zirconium silicate (space group F-43m, No. 216) / GGA-PBE (remark: without LO-TO splitting) / highest zone-center phonon frequency: 1025 cm⁻¹ [lab value: ZrSiO4 (zircon, tetragonal, I41/amd): highest zone-centre phonon = 1008 cm⁻¹ (Raman spectroscopy)]
tetragonal hafnium oxide / revPBE / calculated band gap: 4.7 eV [lab value: HfO2 (monoclinic, P21/c): band gap = 5.7 eV]
Li2GaScO4 (space group C2/m, No. 12) / PET-OMat-S (machine-learned potential) / bulk modulus: 106 GPa
ordered Sc0.5Ga0.5N (space group P-3m1, No. 164), on the lattice of ScAlN2 / GGA-PBEsol / mean distance to the nearest neighbour: 2.128 Å / mean distance from the Ga site to its 6 nearest neighbours: 2.107 Å
B2 MgAg (space group Pm-3m, No. 221), -1.5% uniaxial strain along [110] / PET-OMAD-S (machine-learned potential) / energy relative to the unstrained cell: 0.849 meV/atom / uniaxial stress, positive in tension: -0.968 GPa
AuCu5I6 (space group P3m1, No. 156) / MACE-MPA-0 (machine-learned potential) / shear modulus (Hill average): 11.60 GPa / Young's modulus (Hill average): 31.56 GPa / elastic constant C11: 51.62 GPa / elastic constant C12: 30.11 GPa / elastic constant C13: 27.36 GPa / elastic constant C33: 66.51 GPa
Bi2Te2Se, freestanding sheet, -0.8% biaxial strain in its plane / PBE0@PBE / electron affinity: 3.9 eV
Ti2Sn3S5Se5 (space group P3m1, No. 156), -1.5% biaxial strain in the (0001) plane / PET-OMAD-S+D3(BJ) (machine-learned potential) / volume: 20 Å³ per atom